r2SCAN gives ScLiAlSn (Pmmm) a speed of sound (shear waves, polycrystal) of 3.536 km s⁻¹ and a Debye temperature ΘD from the average sound velocity of 434.1 K.
MACE-MPA-0 (machine-learned potential) predicts that orthorhombic Cd₃MgS₃Se (Fmm2, orthorhombic) has a speed of sound (shear waves, polycrystal) of 2.444 km s⁻¹ and a Debye temperature ΘD from the average sound velocity of 294.9 K.
HSE06 gives CaLi2Ga (Fm-3m) a speed of sound (shear waves, polycrystal) of 2.328 km s⁻¹ and a Debye temperature ΘD from the average sound velocity of 284.7 K.
PBEsol gives tetragonal MnSiTe₄Tl₂ (I4̄2m, tetragonal) a speed of sound (shear waves, polycrystal) of 1.357 km s⁻¹ and a Debye temperature ΘD from the average sound velocity of 146.3 K.
MACE-MPA-0 (machine-learned potential) predicts that CaNbVO6 (P-1) (P-1 order with 67% unlike pairs) has a speed of sound (shear waves, polycrystal) of 3.462 km s⁻¹ and a Debye temperature ΘD from the average sound velocity of 480.8 K.
SOGGA predicts that trigonal Al₄As₅In₂P (P3m1, trigonal) has a speed of sound (shear waves, polycrystal) of 2.773 km s⁻¹ and a Debye temperature ΘD from the average sound velocity of 319.8 K.
HISS gives tetragonal Al₄CoPt₂ (P4/mmm, tetragonal) a speed of sound (shear waves, polycrystal) of 2.906 km s⁻¹ and a Debye temperature ΘD from the average sound velocity of 392.7 K.
PBEsol gives MoCo3Si2 (P4/mmm) a speed of sound (shear waves, polycrystal) of 3.702 km s⁻¹ and a Debye temperature ΘD from the average sound velocity of 553.2 K.
MACE-MPA-0 (machine-learned potential) gives monoclinic CaCoIrSi₂ (C2, monoclinic) a speed of sound (shear waves, polycrystal) of 2.967 km s⁻¹ and a Debye temperature ΘD from the average sound velocity of 389.9 K.
MACE-MPA-0 (machine-learned potential) gives trigonal N₂TaY (P3m1, trigonal) (P3m1 order with 38% unlike pairs) a speed of sound (shear waves, polycrystal) of 3.596 km s⁻¹ and a Debye temperature ΘD from the average sound velocity of 517.9 K.
r2SCAN predicts that tetragonal FNiO₃Sr₂ (P4/nmm, tetragonal) has a speed of sound (shear waves, polycrystal) of 3.253 km s⁻¹ and a Debye temperature ΘD from the average sound velocity of 455.9 K.
PET-OMAD-S (machine-learned potential) predicts that orthorhombic ordered InAs₀.₅P₀.₅ (Imm2, orthorhombic) has a speed of sound (shear waves, polycrystal) of 2.187 km s⁻¹ and a Debye temperature ΘD from the average sound velocity of 261.8 K.
PBEsol gives orthorhombic Au₂BaSe₄Si (I222, orthorhombic) a speed of sound (shear waves, polycrystal) of 1.183 km s⁻¹ and a Debye temperature ΘD from the average sound velocity of 133.4 K.
r2SCAN gives monoclinic AsNO (Cc, monoclinic) (on the lattice of PNO) a speed of sound (shear waves, polycrystal) of 2.089 km s⁻¹ and a Debye temperature ΘD from the average sound velocity of 302.5 K.
EAM (force field) predicts that tetragonal TaTiW₂ (P4₂/mmc, tetragonal) has a speed of sound (shear waves, polycrystal) of 2.597 km s⁻¹ and a Debye temperature ΘD from the average sound velocity of 337.9 K.
MACE-MPA-0 (machine-learned potential) predicts that TiNiAl6 (C2) has a speed of sound (shear waves, polycrystal) of 3.590 km s⁻¹ and a Debye temperature ΘD from the average sound velocity of 487.6 K.
PBEsol gives tetragonal Al₂Co₂IrMn₂Pt (P4̄m2, tetragonal) a speed of sound (shear waves, polycrystal) of 2.879 km s⁻¹ and a Debye temperature ΘD from the average sound velocity of 411.7 K.
r2SCAN gives TaSn2 (P6422) a speed of sound (shear waves, polycrystal) of 2.603 km s⁻¹ and a Debye temperature ΘD from the average sound velocity of 314.1 K.
PET-OMat-S (machine-learned potential) gives Cr2TaMoC4 (Cm) a speed of sound (shear waves, polycrystal) of 4.760 km s⁻¹ and a Debye temperature ΘD from the average sound velocity of 737.2 K.
PBEsol gives Mn4FePtPd4 (P4mm) (remark: not the ground state) a speed of sound (shear waves, polycrystal) of 2.447 km s⁻¹ and a Debye temperature ΘD from the average sound velocity of 338.2 K.
HISS gives cubic columbium (Nb) (Fd3̄m, cubic) a speed of sound (shear waves, polycrystal) of 2.385 km s⁻¹ and a Debye temperature ΘD from the average sound velocity of 303.6 K. Experiment gives Nb (Im-3m) a transverse speed of sound of 2092 m/s (293 K). Experiment gives Nb (bcc) a Debye temperature of 275 K (mean value).
r2SCAN gives K2AgAuSe2 (C2/m) (on the lattice of K2AgAuS2) a speed of sound (shear waves, polycrystal) of 1.405 km s⁻¹ and a Debye temperature ΘD from the average sound velocity of 156.8 K.
PBEsol gives monoclinic BaCaSr₂Te₄ (P2/m, monoclinic) a speed of sound (shear waves, polycrystal) of 2.069 km s⁻¹ and a Debye temperature ΘD from the average sound velocity of 206.2 K.
r2SCAN gives orthorhombic CrPt (Pmma, orthorhombic) (on the lattice of VPt) a speed of sound (shear waves, polycrystal) of 2.729 km s⁻¹ and a Debye temperature ΘD from the average sound velocity of 375.2 K.
MACE-MPA-0 (machine-learned potential) predicts that orthorhombic As₃Mg₂PSn₂ (Amm2, orthorhombic) has a speed of sound (shear waves, polycrystal) of 1.795 km s⁻¹ and a Debye temperature ΘD from the average sound velocity of 199.1 K.
PBEsol predicts that hexagonal Co₃Mn₂Si (P6₃/mmc, hexagonal) (on the lattice of Ti2Co3Si) has a speed of sound (shear waves, polycrystal) of 2.921 km s⁻¹ and a Debye temperature ΘD from the average sound velocity of 425.9 K.
PBEsol gives orthorhombic rubidium monouranate (Rb₂UO₄) (Cmmm, orthorhombic) a speed of sound (shear waves, polycrystal) of 2.128 km s⁻¹ and a Debye temperature ΘD from the average sound velocity of 246.5 K.
HSE06 predicts that orthorhombic Al₂O₅Si (Cmcm, orthorhombic) has a speed of sound (shear waves, polycrystal) of 5.946 km s⁻¹ and a Debye temperature ΘD from the average sound velocity of 941.4 K. When Al2O5Si (Pnma) is measured, the Debye temperature is 900 K (calorimetric, adiabatic calorimetry below about 20 K). When Al2O5Si (andalusite, Pnnm) is measured, the transverse speed of sound is 5.611 km/s (single crystal, 298 K, Hill average from single-crystal elastic constants, Brillouin scattering).
PET-OMat-S (machine-learned potential) predicts that HfTi2MoC2N2 (C2) (C2 order) has a speed of sound (shear waves, polycrystal) of 4.471 km s⁻¹ and a Debye temperature ΘD from the average sound velocity of 671.4 K.
PBEsol predicts that monoclinic silicon(IV) oxide (SiO₂) (C2/m, monoclinic) has a speed of sound (shear waves, polycrystal) of 6.151 km s⁻¹ and a Debye temperature ΘD from the average sound velocity of 1005 K. Experimentally, SiO2 (alpha-quartz, P3121) has a Debye temperature of 572 K (single crystal, 298 K, from elastic constants). Experimentally, SiO2 (amorphous) has a transverse speed of sound of 3764 m/s, or 3.764 km/s (293 K).
PET-MAD-S 1.6 (machine-learned potential) gives orthorhombic NbRu₃Ta (Cmmm, orthorhombic) a speed of sound (shear waves, polycrystal) of 2.592 km s⁻¹ and a Debye temperature ΘD from the average sound velocity of 345.3 K.
r2SCAN predicts that hexagonal CoNi₆Pt (P6̄m2, hexagonal) has a speed of sound (shear waves, polycrystal) of 2.256 km s⁻¹ and a Debye temperature ΘD from the average sound velocity of 338.2 K.